| compound | symmetry | case | theory | remark | result | lab value |
|---|---|---|---|---|---|---|
| Ge2SSe | - | 2D slab | HSE06 | - | EA 3.05 eV | - |
| tetragonal InPdAu2 | No. 123 | - | PBEsol | - | a 4.060 Å; c-axis lattice parameter 4.132 Å; volumetric mass density 15.00 g cm⁻³; mean nearest-neighbour (NN) spacing 2.871 Å; average distance between In and its 12 nearest neighbours 2.888 Å | - |
| hexagonal close-packed Al | - | (10-10) slab, 19.7 Å thick layer | PBE | - | mean density of states in a window of roughly ±0.4 eV centred on E_F 0.425 states/eV per atom | - |
| cubic GaIn3Br3 | No. 221 | - | r²SCAN | doubtful | mean density of states in a window of roughly ±0.4 eV centred on E_F 0.254 states/eV per atom | - |
| rhombohedral ScIn3O6 | No. 146 | - | SevenNet-0 (machine-learned potential) | - | cell volume per atom 13.0 Å³/atom | - |
| AgLi | - | (110)-oriented film, thickness of about 11 Å, with substitution of the outermost Li by Gd | PBEsol | - | net magnetic moment μ 1.52 μB/atom | - |
| 3C-SiC | No. 216 | P_Si, substituted fraction x = 1/27 | r2SCAN+D3(BJ)-ATM | doubtful | net spin magnetic moment per cell 0.287 μB; largest atomic spin magnetic moment 0.003 μB | - |
| InGa5Te6 | Cm | - | SevenNet-0+D3(BJ) (machine-learned potential) | without LO-TO splitting | highest Γ-point phonon frequency 236 cm-1 | - |
| InGa2AlSb4 | P3m1 | (11-20) surface, 11.0 Å film | PBEsol | - | E_surf 0.45 J/m² | - |
| InSb | - | Sb_In[0], simulation box of 32 atoms | LDA | doubtful: the moment doesn't fit the electron count, so bands are partly filled on this k-mesh | computed HOMO-LUMO energy gap ΔE_HL 0.000 eV | - |
| orthorhombic tridymite (SiO2) | No. 20 | (110) slab, 13.1 Å thick layer | PBEsol | - | computed min. direct gap 1.488 eV | bulk SiO2 (P42/mnm): optical gap = 8.75 eV (single crystal, 290 K, optical absorption threshold) |
| monoclinic WMoS4 | No. 12 | 2D slab, 1 monolayer | PBE+D3(BJ) | - | EA 3.98 eV | - |